Sc2Pd6B (space group Fm-3m) | r²SCAN | volume: 15.0 Å³ per atom
CaC2-II (space group C2/c) | PBEsol | formation energy per atom: 0.05 eV per atom [measured: CaC2 (I4/mmm): formation enthalpy = -59.1 kJ/mol, or -0.204 eV/atom (298 K)]
Co1 Cu4 Ni3 (space group P4mm) | revTPSS (remark: doubtful: it includes the strain energy of another functional's geometry) | formation energy per atom: 0.04 eV per atom
Bi1 Cs2 O4 Sb1 (space group C2) | r²SCAN | volume: 24.3 Å³ per atom
Co7 Ti1 (space group Fm-3m) | PBEsol | formation energy per atom: -0.09 eV per atom
Ca1 Ge4 Mg2 Sr1 Zn2 (space group C222), uniaxial strain ∥ [001]: -2% | r²SCAN | volume: 20.9 Å³ per atom
CuGeO3 (space group R3c) | PBEsol+SOC | calculated band gap: 0.00 eV [measured: CuGeO3 (Pmma): optical gap = 3.5 eV (roughly, at an unstated temperature, from the absorption edge)]
Br2 Cl2 Cr1 K2 (space group I4/mmm) | r²SCAN | formation energy per atom: -1.80 eV per atom
Al4 In1 Mn5 (space group P4/mmm) | BLYP | calculated band gap: 0.00 eV
ZrTiSSe3 (space group Pm), +1.5% uniaxial strain along [001] | HSE12s | calculated lowest direct bandgap: 0.819 eV
TiRuBr6 (space group P-31m), +1% biaxial strain in the (0001) plane | r²SCAN | calculated lowest direct bandgap: 0.900 eV
Au5Zn (space group P-62m) | PET-OMat-S (machine-learned potential) | polycrystalline shear modulus in the Voigt-Reuss-Hill approximation: 17.20 GPa | isotropic Young's modulus in the Voigt–Reuss–Hill (VRH) scheme: 49.36 GPa | single-crystal elastic constant C11: 143.4 GPa | single-crystal elastic constant C12: 121.4 GPa | single-crystal elastic constant C13: 107.9 GPa | single-crystal elastic constant C33: 170.8 GPa